LAK gives stannite-type Cu₂ZnGeSe₄ (-2.4% [100] uniaxial strain) a calculated smallest direct gap of 0.361 eV. Measurements on unstrained Cu2ZnGeSe4 (I-4) find a band gap of 1.38 eV (powder, diffuse reflectance).

N12 gives SnHg₃STe₃ (Pmm2, #25) a calculated band gap of 0.00 eV.

LDA gives Mg₃PtZn₂ (P4/mmm, #123) (constrained to the Mg₃PtAu₂ lattice) a density of states within about 0.2 eV of the Fermi level of 0.293 states/eV per atom.

HSE06 gives Ba₂SrCu₃O₆ (C2/m, #12) ((100) plane strained biaxially by +2.4%, remaining dimensions unchanged) a calculated band gap of 0.00 eV.

r²SCAN predicts that Al2PSb (R3m) (-1.2% biaxial strain in the (0001) plane) has a calculated smallest direct gap of 0.897 eV.

HSE06 gives chalcopyrite AgGaTe₂ a highest zone-centre vibration of the computed cell of 204.0 cm⁻¹.

HSE06 predicts that Ni₂CuSi (I4/mmm, #139) has a formation energy of -0.34 eV per atom.

PBEsol predicts that MoSn₃S₆Se₂ (C2/m, #12) has a bulk modulus of 35 GPa.

MN12-SX gives AlB2N3 (Cmc21) (at 12 GPa) a calculated band gap of 5.89 eV.

HISS predicts that Sb₃GaN₄ (P3m1, #156) has a volume of 15.0 Å³ per atom.

PET-OMat-S (machine-learned potential) gives PtAuIn (Imma) a lowest optical phonon at the zone centre (negative if imaginary) of 36.27 cm⁻¹.

MS2 predicts that SrRuIrSi₂ (I4̄m2, #119) has a volume of 17.7 Å³ per atom.